Crystal & Symmetry & Case & Functional & Remark & Computed bandgap [eV] & measured \\
\hline
RhPt2Sn & P4/mmm, No. 123 & -1.2% uniaxial strain parallel to [110] & r²SCAN+SOC & - & 0.00 & - \\
ZrSnSe2Te2 & P2/m, No. 10 & - & M06-SX & - & 0.00 & - \\
YHf2N3 & P-3m1, No. 164 & -1% uniaxial strain parallel to [0001] & mBEEF & - & 0.00 & - \\
Ba2AuO2F & R-3m, No. 166 & - & DD-RSH-CAM & - & 5.06 & - \\
LaSbAs2O8 & I-4, No. 82 & - & LDA & - & 3.01 & - \\
InS & Pnnm, No. 58 & -1.2% equibiaxial strain in (100) & PBEsol & doubtful: it relaxed to a cell whose proportions differ from the given one's by over 8% & 0.91 & unstrained InS (β, orthorhombic, Pnnm): band gap = 2.07 eV (indirect) \\
Sr3CuAg2As3 & R32 & -3% biaxial strain in the (10-10) plane, other dimensions held & r2SCAN & - & 0.00 & - \\
K2HfCl2I4 & C2/m, No. 12 & - & PBEsol & - & 2.04 & - \\
Ti2Se & P4/nmm, No. 129 & - & revTPSS & - & 0.00 & - \\
Ag2Ga2SeSTe2 & C2 & +1% biaxial strain in the (001) plane, other dimensions held & mBJ & - & 1.45 & - \\
LiScPtSn & F-43m, No. 216 & - & MS2 & - & 0.80 & - \\
M'-YTaO4 & P2/c & - & sX-LDA & - & 5.36 & optical gap = 5.1 eV (at an unstated temperature, from absorption and luminescence, on a powder) \\
Ca2HfZrN4 & P2/m, No. 10 & - & DD-r²SCANH & - & 1.53 & - \\
InGa2B2Sb5 & R3m, No. 160 & under 1.5 GPa & HSE06 & - & 0.00 & - \\
La2InCuSi2 & P-6m2 & on the lattice of La2AgCuSi2 & HSE06 & - & 0.00 & - \\
In3GaAs4 & Amm2 & - & r2SCAN & doubtful: the gap is so narrow that the bands may be crossed or inverted & 0.06 & In3GaAs4 (alloy, F-43m): band gap = 0.57 eV (13 K, photoluminescence) \\
Lu2CS & P6_3/mmc, No. 194 & - & vdW-DF-cx & - & 0.00 & - \\
Mg2CuInSe4 & I-42m, No. 121 & - & DSH & - & 2.56 & - \\
CsNa2RhCl6 & R-3, No. 148 & constrained to the CsAg2RhCl6 lattice & DD-RSH-CAM & - & 6.76 & - \\
Nb4GaC2P & P-6m2 & - & HISS & - & 0.00 & - \\
Cu3Ga2Al & P4/mmm & - & HSE06 & - & 0.00 & - \\
Mo2N & R-3m, No. 166 & - & PBEsol+U+SOC & - & 0.00 & Mo2N (phase not stated): band gap = 0 eV (a metal, no gap) \\
LiCa2PSe & P4/mmm, No. 123 & -4.5% equibiaxial strain in (001) & DD-r²SCANH & - & 2.59 & - \\
ScGaAl2N4 & P3m1 & -1.5% uniaxial strain along [0001], other dimensions held & r²SCAN0 & - & 5.15 & - \\